Computed values

formula	symmetry	system	measured	functional	V/N [Å³ per atom]
HfGe	Pnma	-	-	GGA-PBEsol	17.8
CaCoRuGe2	I-4m2	-	-	MACE-MPA-0 (machine-learned potential)	17.6
Mg5ZnO6	P-3m1	pressure: 5 GPa	-	PET-MAD-S 1.6+D3(BJ) (machine-learned potential)	9.0
CdIn2PbCl6	R3	-	-	PET-MAD-S 1.6 (machine-learned potential)	30.7
ZnCdSSe	Cm	-1% biaxial strain in the (001) plane	-	PET-MAD-S 1.6 (machine-learned potential)	23.7
CaMgS2	P4/mmm	-	-	PET-MAD-S 1.6 (machine-learned potential)	20.6
Ir2Rh2Cu	Cm	-	-	HISS	13.3
Hg4ZnSe2Te3	R3m	-	-	AM05+U	31.3
TaPd5	Cmmm	-	-	GAM	15.9
NaAgTiF6	P312	-	-	r²SCAN+D3(BJ)-ATM	14.3
MgCu4P2	P42/mnm	-0.8% biaxial strain in the (001) plane	-	GGA-PBEsol	13.2
Ag6SbAsO8	P23	-	-	HISS	15.1
BaLa	P-6m2	-	-	HSE	48.8
delafossite CoPdO2	R-3m	-	-	r²SCAN	10.2
CsRbAlGaS4	C2	-	-	optB88-vdW	29.2
A-type Lu2O3	-	-	Lu2O3 (I213): volume 13.94 Å³/atom (diffraction)	SOGGA11	13.2
InAl3As4	P3m1	-	-	HISS	23.9
Sn3Ge4C	P3m1	under uniaxial strain of -1% in the [0001] direction	-	HSE	23.8
LaSc2In2N5	Imm2	-	-	GGA-PBEsol	13.1
LiAg2Al	Fm-3m	-	volume 15.74 Å³/atom (diffraction)	PET-OMat-S (machine-learned potential)	15.9
Zn2SiO4	I-42m	pressure: 3 GPa	Zn2SiO4 (R-3) at ambient pressure: volume 12.42 Å³/atom (diffraction)	PET-OMat-S+D3(BJ) (machine-learned potential)	12.2
Cu2Bi2O2SSe	P4mm	-2.4% uniaxial strain along [001]	-	PBEsol+D3(BJ)	15.5
SrNiRuSi2	F222	-	-	GGA-PBEsol	16.8
HfMoGe	Pnma	(100) plane strained biaxially by +4.5%	-	GGA-PBEsol	17.6